{"compound": "goethite (ferric oxyhydroxide)", "space_group": "Pnma", "method": "r²SCAN+rVV10", "theoretical density [g cm⁻³]": 4.32, "formation energy with respect to competing phases [meV per atom]": 0, "energy of cohesion [eV/atom]": 4.72, "measured": "density = 4.2 g/cm³ (α, goethite)"}
{"compound": "Cu2KO2", "space_group": "Cmcm", "method": "DFT (r2SCAN)", "remark": "the magnetic order is undecided", "magnetic moment per atom [μ_B/atom]": 0.00}
{"compound": "Cu2Li3SbO6", "space_group": "C2/m", "method": "DFT (r2SCAN)", "theoretical density [g cm⁻³]": 5.22, "formation energy with respect to competing phases [meV per atom]": 34, "energy of cohesion [eV/atom]": 4.24}
{"compound": "FeSrBaO4", "space_group": "Aea2", "method": "r²SCAN+U", "theoretical smallest direct band-gap energy E_g,dir [eV]": 0.92}
{"compound": "NiPaSi", "space_group": "P-6m2", "method": "DFT (r2SCAN)", "ΔE_f [eV/atom]": -0.71}
{"compound": "Li2FeS2 (lithium iron sulfide)", "space_group": "Pc", "method": "DFT (r2SCAN)", "max. atomic moment [μ_B]": 3.24, "magnetization [T]": 0.00}
{"compound": "YLi3Sb2", "space_group": "P-3m1", "method": "DFT (r2SCAN)", "theoretical density [g cm⁻³]": 4.58, "formation energy with respect to competing phases [meV per atom]": -15, "energy of cohesion [eV/atom]": 3.30}
{"compound": "ordered IrGe0.25Si0.75", "space_group": "Pm", "method": "DFT (r2SCAN)", "cell volume per atom [Å³/atom]": 14.5}
{"compound": "NiVSe", "space_group": "Pnma", "system": "no spin", "method": "DFT (PBE)", "cell volume per atom [Å³/atom]": 13.4}
{"compound": "ordered TiNBr0.5Cl0.5", "space_group": "Pmmn", "method": "hybrid DFT (HSE06)", "theoretical bandgap [eV]": 1.20}
{"compound": "HgV3", "space_group": "Pm-3n", "system": "nonmagnetic calculation", "method": "DFT (r2SCAN)", "cell volume per atom [Å³/atom]": 14.8}
{"compound": "ordered HoOBr0.6Cl0.4", "space_group": "C2/m", "method": "r²SCAN+rVV10", "cell volume per atom [Å³/atom]": 19.9}
{"compound": "ScCo2KSe4", "space_group": "P-3m1", "method": "r²SCAN+rVV10", "magnetic moment per atom [μ_B/atom]": 0.00}
{"compound": "Ga4CeSr", "space_group": "P6/mmm", "method": "DFT (r2SCAN)", "ΔE_f [eV/atom]": -0.68}
{"compound": "Hg2Au5P6", "space_group": "C2/m", "method": "r²SCAN+rVV10", "theoretical density [g cm⁻³]": 10.02, "energy of cohesion [eV/atom]": 3.34, "density of states at the Fermi energy [per eV per atom]": 0.24}
{"compound": "CoSrO2", "space_group": "I-42d", "method": "r²SCAN+U", "cell volume per atom [Å³/atom]": 14.1}
{"compound": "PdNiK2F6", "space_group": "P4/mbm", "system": "element: Pd", "method": "r²SCAN+U (U by linear response)", "E_g (r2SCAN+U, own U, V = 0) [eV]": 4.73}
{"compound": "TlCaBr3 (thallium calcium bromide)", "space_group": "Cmcm", "method": "r²SCAN+rVV10", "ΔE_f [eV/atom]": -1.78}
{"compound": "β1-ZnNi (101) surface", "system": "nonmagnetic calculation", "method": "DFT (r2SCAN)", "surface energy per unit area [J/m^2]": 1.67}
{"compound": "PbAuCa", "space_group": "F-43m", "method": "DFT (r2SCAN)", "occupied Au d-band width (central 80% of states) [eV]": 0.93}
{"compound": "LuTbCl6", "space_group": "P-6", "method": "vdW-DF-cx", "remark": "4f moments left out", "magnetic moment per atom [μ_B/atom]": 0.00}
{"compound": "Li5CN3", "space_group": "R32", "method": "DFT (r2SCAN)", "theoretical density [g cm⁻³]": 1.90, "formation energy with respect to competing phases [meV per atom]": 149, "energy of cohesion [eV/atom]": 3.79}
{"compound": "Hg2As2PBr", "space_group": "C2/c", "method": "DD-RSH-CAM with spin-orbit coupling", "theoretical smallest vertical gap relative to the band gap E_g, both from DD-RSH-CAM [eV]": 0.53}
{"compound": "RbCaAlF6", "space_group": "F-43m", "method": "DFT (r2SCAN)", "cell volume per atom [Å³/atom]": 15.1}
{"compound": "Bi2O3 (bismuth(III) oxide)", "space_group": "P6_3mc", "method": "DFT (r2SCAN)", "ΔE_f [eV/atom]": -1.23, "measured": "Bi2O3 (P21/c): formation enthalpy = -573.9 kJ/mol, or -1.19 eV/atom"}
{"compound": "Mn2ThAsN", "space_group": "Cmcm", "method": "r²SCAN+rVV10", "cell volume per atom [Å³/atom]": 17.9}
{"compound": "Mg3Y5H6", "space_group": "P4mm", "method": "DFT (r2SCAN)", "magnetic moment per atom [μ_B/atom]": 0.02}
{"compound": "MgZn2S3", "space_group": "Cmc21", "method": "DFT (r2SCAN)", "magnetic moment per atom [μ_B/atom]": 0.00}
{"compound": "Na4SiO4", "space_group": "P-1", "method": "a learned potential, on a structure that the potential relaxed and DFT didn't", "volume after relaxation with a machine-learning interatomic potential instead of DFT [Å³/atom]": 12.55, "ΔE_f with both energy and relaxation from an ML potential instead of DFT [eV/atom]": -2.380, "energy relative to competing phases from a machine-learning potential, on a geometry optimized with the potential but not with DFT [meV per atom]": -71, "measured": "volume = 12.71 Å³/atom (diffraction), formation enthalpy = -2100 kJ/mol (298 K, Kubaschewski's thermochemical tables)"}
{"compound": "BaSrAsI", "space_group": "R3m", "method": "DFT (r2SCAN)", "magnetic moment per atom [μ_B/atom]": 0.00}
{"compound": "TlCaSiF7", "space_group": "Cmcm", "method": "DFT (r2SCAN)", "theoretical density [g cm⁻³]": 4.08, "formation energy with respect to competing phases [meV per atom]": 172, "energy of cohesion [eV/atom]": 4.76}
{"compound": "rhombohedral BTO", "space_group": "R3m", "method": "DFT (r2SCAN)", "cell volume per atom [Å³/atom]": 13.0, "measured": "volume = 12.83 Å³/atom (diffraction)"}